Calculated properties

Compound; Space group; Case; Functional; Mean atomic volume [Å³/atom]; experiment
NbNiGa; F-43m; -; DFT (LDA); 14.9; -
BaGa2H6; R3m; -; r²SCAN+rVV10; 15.9; -
hcp ruthenium; -; uniaxial strain ε = -3% along [11-20]; PET-OMAD-S (machine-learned potential); 13.1; unstrained Ru (P63/mmc): volume = 13.57 Å³/atom (diffraction)
TlRbSe; F-43m; -; DFT (r2SCAN); 39.5; -
anti-CdI2-type tantalum hemicarbide; -; ε_biax = +1.6% in the (11-20) plane; r²SCAN+SOC; 14.1; unstrained Ta2C (P-3m1): volume = 13.77 Å³/atom (293 K, diffraction)
rock-salt MgSe; Fm-3m; -1.5% uniaxial strain along [111]; PET-OMAD-S (machine-learned potential); 20.0; -
KNa3TiS4; P-43m; -; DFT (PBEsol); 31.6; -
MgHg2S3; Cc; -; DFT (PBEsol); 24.3; -
Na3TeO3F3; R3; under 3 GPa; hybrid DFT (HSE06); 12.8; -
Al5InAs6; P-31m; -; DFT (r2SCAN); 19.0; -
Cu2ZnSnO4; C2/m; -; r²SCAN+D3(BJ); 12.3; -
Ru2Cu2Zn3Cd; Fmmm; ε_biax = +2% in the (001) plane; AM05; 13.7; -
Hf5Cu; P4/mmm; -; MACE-MPA-0 (machine-learned potential); 20.5; -
Ru5Ni; P-6m2; -; hybrid DFT (HSE06); 12.8; -
Ta2NbSiC4; P3m1; -; MACE-MPA-0 (machine-learned potential); 13.3; -
ε1-copper germanide; -; ε_biax = +2% in the (010) plane; DFT (PBEsol); 12.4; -
ordered In2.5Ga0.5S4; I-4; under 8 GPa; DFT (PBEsol); 18.4; -
VRh; Cmmm; -; DFT (PBEsol); 13.1; VRh (P4/mmm): volume = 13.58 Å³/atom (diffraction)
GaAl3P3As; Pmm2; -; OFR2; 20.9; -
V6Pd2CuAu; Amm2; -; HISS; 13.6; -
Ba2Au3Ga; Pmm2; -; BEEF-vdW; 29.7; -
Ni4In5Sn3; P-43m; -; SOGGA; 19.0; -
V3W5; Im-3m; +0.75% biaxial strain in the (110) plane; PET-OMat-S (machine-learned potential); 15.2; -
PtIr; Pmmn; -; HISS; 14.4; -